Compound & Symmetry & Case & experimental value & Theory & Remark & Result \\
\hline
ordered Si₂.₅Ge₀.₅N₄ & R-3m & - & - & revPBE & doubtful: it includes the strain energy of another functional's geometry & mixing energy relative to Ge₃N₄ and Si₃N₄ in the Fd-3m structure 39.51 meV per atom \\
palladium antimonide Pd₃Sb₄ & C2/m & - & - & DFT (PBEsol) & - & V/N 21.0 Å³ per atom \\
(11-20) ordered Hg₀.₅Zn₀.₅S₀.₅Se₀.₅ surface & P3m1 & 8.1 Å thick & - & r2SCAN meta-GGA & - & electron affinity χ 4.35 eV \\
SiGeO4 & P21 & (100) surface, 4.4 Å film & - & DFT (PBE) & - & surface energy per unit area 0.45 J/m2 \\
silver fluoride Ag₂F & P-3m1 & (10-10) surface plane, 7.5 Å thick & - & SevenNet-l3i5 (machine-learned potential) & - & surface energy per unit area 0.60 J/m2 \\
(11-20) WC-type NbN surface & - & 7.4 Å thick & - & PET-OMat-S (machine-learned potential) & - & surface energy per unit area 2.73 J/m2 \\
manganese boride MnB & - & (001) slab, ~8 Å thick, outermost Mn replaced by Cr & - & revPBE & - & work function 4.18 eV \\
ordered Hf₀.₅Zr₀.₅O₂ & I4₁/a & substitutional copper impurity at the hafnium site, 1-in-4 replacement & - & PBE+U & - & M_tot per cell 1 μ_B; max. atomic spin moment m_s 0.354 μ_B \\
(11-20) ordered In₀.₅Ga₀.₅Sb surface & P3m1 & 6.8 Å thick & bulk In0.5Ga0.5Sb (alloy, F-43m): band gap 0.43 eV & DFT (PBEsol) & - & computed min. direct gap 0.968 eV \\
(010) ordered Mo₀.₇₅W₀.₂₅Si₂ surface & Immm & 7.8 Å thick & - & r2SCAN+rVV10 & - & work function 4.64 eV \\
Zr3HfCr2N6 & P-62m & - & - & DFT (PBEsol) & - & net spin moment 0.19 Bohr magnetons per atom \\
In2SeTe & - & sheet & - & DFT (PBE) & - & a-axis length 4.219 Å; mean nearest-neighbour (NN) spacing 2.771 Å; out-of-plane distance between the outermost atoms 5.472 Å; Te–neighbour distance averaged over the 3 closest atoms 2.840 Å \\
(010) Ti₂HfCN₂ surface & Imm2 & 6.5 Å thick & - & DFT (PBEsol) & - & work function 3.09 eV \\
ordered GaP₀.₂As₀.₄Sb₀.₄ & R3m & - & - & DFT (PBEsol) & - & second-order elastic constant C44 33.05 GPa; VRH Poisson's ratio 0.257; theoretical Vickers hardness (H_v, empirical model) 5.447 GPa; longitudinal wave velocity of the polycrystalline aggregate 4.585 km/s; polycrystalline transverse sound velocity 2.621 km/s; Debye temperature from elastic constants 298.8 K \\
(11-20) WC-type TaC surface & - & 6.0 Å thick & - & DFT (PBEsol) & - & electronic DOS in a window of about ±0.2 eV centered on the Fermi energy 0.481 states/eV per atom \\
cubic Hf3N4 & I-43d & neutral N interstitial, 28-atom cell & undoped Hf3N4 (I-43d): band gap 1.8 eV (at an unstated temperature, by x-ray absorption and emission) & r2SCAN meta-GGA & - & computed largest eigenvalue gap in the neighborhood of the Fermi level 1.221 eV; computed electronic gap between occupied and empty levels 0.000 eV \\
chromium manganese selenide CrMn₂Se₃ & Immm & (100) surface plane, 3.7 Å thick & - & DFT (PBEsol) & - & surface energy per unit area 0.57 J/m2 \\
HfNbAl6 & C2/m & Sn substituting for Al (next to 8 Al, 3 Hf and 1 Nb), 1 in 18 & - & r2SCAN meta-GGA & - & electronic DOS in a window of about ±0.4 eV centered on the Fermi energy 0.218 states/eV per atom \\
titanium tantalum niobium carbide TiTaNbC₃ & P3m1 & - & - & DFT (PBEsol) & - & electronic DOS in a window of about ±0.4 eV centered on the Fermi energy 0.325 states/eV per atom \\
cadmium fluoride CdF₂ & I4/mmm & substitutional oxygen impurity at the fluorine site, doped with 2.5% oxygen and biaxially strained by -1.2% in the (001) plane & - & DFT (PBEsol) & - & M_tot per cell 1 μ_B; max. atomic spin moment m_s 0.649 μ_B \\
hafnium indium nitride Hf₃InN₄ & Pm-3m & substitutional scandium impurity at the hafnium site, 1-in-24 replacement & - & r2SCAN meta-GGA & doubtful & ΔE_sub -1.26 eV \\
PtSSe & P21/m & - & - & rev-vdW-DF2 & - & V/N 19.5 Å³ per atom \\
HfTiO4 & P-421m & - & - & DFT-LDA & - & computed min. direct gap 2.417 eV \\
kyanite (Al₂SiO₅) & P-1 & neutral antisite aluminum on the silicon sublattice (site 1 of 2), 32-atom supercell & - & r2SCAN meta-GGA & - & M_tot per cell 1 μ_B; max. atomic spin moment m_s 0.289 μ_B \\
CsKO & F-43m & (110) surface, 7.0 Å film & - & PBE+D3(BJ) & - & electron affinity χ 1.36 eV \\
Fe₂PCl & P4mm & isolated sheet, 2-layer-thick film & - & DFT (PBE) & doubtful & work function 4.14 eV \\
NiIrSi2 & Pmn21 & Cu substituting for Ir, 25% Cu & - & r2SCAN meta-GGA & - & a-axis length 3.340 Å; b-axis lattice constant 5.332 Å; c 5.883 Å; mean distance between the dopant and its 10 nearest neighbours 2.555 Å; change in cell volume per atom -1.387 % \\
ordered Sr₀.₂₅Ca₀.₇₅Pb₃ & Im-3m & - & - & PET-OMAD-S (machine-learned potential) & - & V/N 29.1 Å³ per atom \\
Pb₄S₃O & - & isolated sheet & - & LAK & doubtful: it includes the strain energy of another functional's geometry & E_mix (reference: PbO and PbS sheets of the same type) 113.8 meV per atom \\
ordered Ge₁.₅Si₁.₅N₄ & P-6 & - & - & RPBE & - & computed largest eigenvalue gap in the neighborhood of the Fermi level 3.069 eV; computed electronic gap between occupied and empty levels 3.069 eV \\
ordered Mg₀.₅Cd₀.₂₅Zn₀.₂₅O & P4mm & substitutional gallium impurity at the zinc site, 1-in-4 replacement & - & DFT (PBE) & - & a-axis length 3.070 Å; c 9.663 Å; mean distance between the dopant and its 5 nearest neighbours 2.035 Å; change in cell volume per atom 3.159 % \\
(11-20) GaAlNP surface & P3m1 & 5.2 Å thick & - & DFT (PBEsol) & - & mean nearest-neighbour (NN) spacing 1.984 Å; slab thickness d between the centres of the outermost atoms 4.334 Å; shortest interatomic distance d_min 1.824 Å \\